DFT results

- BaZr(PO4)2 (P-3m1, trigonal): r2SCAN+rVV10 formation energy per atom -3.11 eV atom⁻¹
- MgPb2H (P4/nmm): DFT (r2SCAN) magnetic moment per atom 0.00 μ_B/atom
- Na2O (Fm-3m), gap: G0W0: the Bethe-Salpeter equation (on r2SCAN's bands, from G0W0's gap) calculated energy of the lowest optically active exciton (with Eg from G0W0) 3.90 eV
- tetragonal W5Si3: DFT (r2SCAN) crystal density 14.58 g/cm^3, decomposition energy ΔEd (compound minus competing phases) 20 meV atom⁻¹, cohesive energy Ec 6.89 eV atom⁻¹, density of states at the Fermi energy 0.46 per eV per atom; vs lab value: density 14.86 g/cm³ (tetragonal)
- PoSe2 (P-3m1, trigonal): HSE06 with spin-orbit coupling SOC-included electronic gap at the HSE06 level 0.05 eV, signed inversion gap at the HSE06 level (positive if normal, negative if inverted) 0.05 eV
- alpha-TeI (P-1): the Wannier-Mott model (on r2SCAN's masses and permittivity) exciton radius in the hydrogenic Wannier-Mott model 23.2 Å, Wannier-Mott exciton binding energy 0.032 eV
- LiPt2Be (R-3m, rhombohedral): DFT (r2SCAN) formation energy per atom -0.71 eV atom⁻¹
- TeBr2Cl2 (C2/c, monoclinic): r2SCAN+rVV10 with independent particles and HSE06's gap, where absorption reaches 1 per μm (remark: by direct transitions alone, 0.09 eV above the indirect gap) photon energy at which the absorption coefficient reaches 1 μm⁻¹ 3.50 eV
- Ti2TaRe (I4/mmm, tetragonal): BEEF-vdW crystal density 11.69 g/cm^3, density of states at the Fermi energy 1.40 per eV per atom
- Na3PO2S2 (Cm, monoclinic): r2SCAN+rVV10 volume per atom 18.2 Å^3/atom; vs lab value: Na3PO2S2 (Pbca): volume 18.17 Å³/atom (diffraction)
- BiTiSbO6 (P-31c, trigonal): DFT (r2SCAN) magnetic moment per atom 0.00 μ_B/atom
- Sr3Ni6Zn2Ge (P-3m1): r2SCAN, from the optical spectrum Drude plasma frequency 4.25 eV
- KPb2Ta3O10 (P4/mmm, tetragonal): DFT (r2SCAN) formation energy per atom -2.59 eV atom⁻¹
- RbAgTe (P63/mmc, hexagonal): DD-RSH-CAM with spin-orbit coupling calculated energy band gap 1.67 eV
- Zn3PI3 (R3m, rhombohedral): DFT (PBE) volume per atom 31.4 Å^3/atom
- ZrS (P4/nmm): DFT (r2SCAN) formation energy per atom -1.66 eV atom⁻¹
- Sr4Bi2O (I4/mmm, tetragonal): r2SCAN+rVV10 maximum eigenvalue of the hole effective-mass tensor 1.33 mₑ, VB1–VB2 splitting at the VBM 0.00 eV, minimum energy separation to the next conduction band for states near the CBM 0.31 eV, closest approach in energy of the top valence band to the next lower band around the VBM 0.00 eV, mean effective mass m* of the heavier charge carrier 0.41 mₑ
- Y2Re2I (R-3m, rhombohedral): r2SCAN+rVV10, from the Fermi surface ⟨ħω_p⟩ 2.29 eV
- CsRbO2 (C2/c, monoclinic): DFT (r2SCAN) high-frequency dielectric constant 2.83, lowest optical phonon frequency at Γ 43 cm-1, ω_max(Γ) with LO–TO splitting 823 cm-1
- CuAuH2S2 (P2/c, monoclinic): r2SCAN+D4 volume per atom 15.8 Å^3/atom
- LaF3 (P63cm): DFT (r2SCAN) magnetic moment per atom 0.00 μ_B/atom
- PtBe2 (I4/mmm): DFT (r2SCAN) magnetic moment per atom 0.00 μ_B/atom
- BiIn2Se3I (R3m, rhombohedral): r2SCAN+rVV10 magnetic moment per atom 0.00 μ_B/atom
- RbCa2RhH8 (P-3m1): DFT (r2SCAN) calculated energy band gap 2.19 eV
- L21 Ni2MnSn: DFT (r2SCAN) magnetic moment per atom 1.11 μ_B/atom; vs lab value: saturation moment per atom 1.012 μB (saturation magnetisation)
- Ni3S2 (R32): DFT (r2SCAN) total solar absorptance of a smooth, flat surface 38 %, daylight transmittance at a film thickness of 200 nm 0.0 %, spectral reflectance at 633 nm 63 %, plasmonic figure of merit −ε′/ε″ at 633 nm 0.58, reflectance contrast between polarisations at 633 nm 3 points
- RbBr3 (R-3m, rhombohedral): DFT (r2SCAN) magnetic moment per atom 0.00 μ_B/atom
- BaPd2Ge2 (I4/mmm): DFT (PBE) formation energy per atom -0.67 eV atom⁻¹
- BaIn2Br4 (Pmmn, orthorhombic): r2SCAN+rVV10 formation energy per atom -1.47 eV atom⁻¹
- SrCa2C3S (P21, monoclinic): DFT (r2SCAN) crystal density 3.07 g/cm^3, decomposition energy ΔEd (compound minus competing phases) 78 meV atom⁻¹
- Li2Ti2CO2 (R-3m, rhombohedral): r2SCAN+rVV10, from the optical spectrum Drude plasma frequency 4.12 eV
- PbGeTe2 (R3m, rhombohedral), temperature: 600, carriers: holes, doping: 19: AMSET in r2SCAN with spin-orbit coupling S (AMSET, p = 10¹⁹ cm⁻³, T = 600 K) 400 μV/K